Computed values

Q: What does SevenNet-l3i5 (machine-learned potential) give for NiFe in P2/m?
A: The V/N is 11.4 Å^3/atom.
As measured, NiFe (P4/mmm) has a volume of 11.49 Å³/atom (diffraction).

Q: What does DFT (LDA) give for ordered In0.5Ga0.5Se in R3m?
A: The V/N is 25.8 Å^3/atom.

Task: estimate the DFT (PBEsol) result for Ba3B6Ge2O16 in P-1 ((001) biaxial strain, ε = +1%).
Answer: d_max from O to its first coordination shell 1.513 Å and out-of-plane strain ε_⊥ for the (001) orientation -0.509 %

Task: estimate the vdW-DF-cx result for Al3As2Sb in P3m1.
Answer: orientationally averaged effective hole mass (harmonic average) 0.278 m0

Q: What does MACE-MPA-0 (machine-learned potential) give for gallium bismuthide in R-3m?
A: The V/N is 27.3 Å^3/atom.

Task: estimate the DFT (PBE) result for In2GaAlN4 in P3m1.
Answer: calculated E_g (direct) 0.546 eV

Q: What does HSE06@PBE give for a sheet of MoTe2 (+1.2% biaxial strain in its plane)?
A: The calculated E_g (direct) is 1.626 eV.

Q: What does DFT (PBE) give for CrFeO3 in R-3?
A: The a-axis length is 5.029 Å, the lattice parameter c is 13.72 Å, the crystal density is 5.165 g/cm3, the nearest-neighbor distance averaged over all atoms is 1.941 Å, the shortest O–neighbor distance in the first coordination shell is 1.938 Å and the d_max from O to its first coordination shell is 2.240 Å.
Experimentally, CrFeO3 (R-3c) has a density of 5 g/cm³.

Task: estimate the DFT (PBEsol) result for TaWCo6 in P-6m2 (remark: doubtful).
Answer: magnetic moment per atom 0.01 μB/atom

Q: What does DFT (PBEsol) give for lonsdaleite germanium?
A: The elastic stiffness constant C44 is 37.07 GPa, the polycrystalline Poisson's ratio ν (Hill average) is 0.218, the theoretical Vickers hardness (H_v, empirical model) is 6.969 GPa, the polycrystalline P-wave velocity is 4.937 km s⁻¹, the S-wave velocity of the polycrystalline material is 2.964 km s⁻¹ and the θ_D from elastic constants is 343.5 K.
Experimentally, Ge (Fd-3m) has a Poisson's ratio of 0.273 (300 K), a longitudinal speed of sound of 5400 m/s, a transverse speed of sound of 3.1 km/s (293 K) and a Debye temperature of 374 K (compiled low-temperature limit). Experimentally, Ge (diamond, Fd-3m) has a Knoop hardness of 800 kgf/mm² (298 K).

Task: estimate the DFT (PBEsol) result for hexagonal rubidium magnesium fluoride in P63/mmc ((0001) biaxial strain, ε = +1.2%).
Answer: out-of-plane strain ε_⊥ for the (0001) orientation -0.646 %

Q: What does DFT (PBEsol) give for Co3PdPt3 in R3 (lattice parameters set to Co3PdNi3 values)?
A: The N(E) within ~0.2 eV of E_F is 1.048 states/eV per atom, the spin polarisation of the electronic states near the Fermi level is -13.33 % and the largest local magnetic moment (spin contribution) is 1.528 μ_B.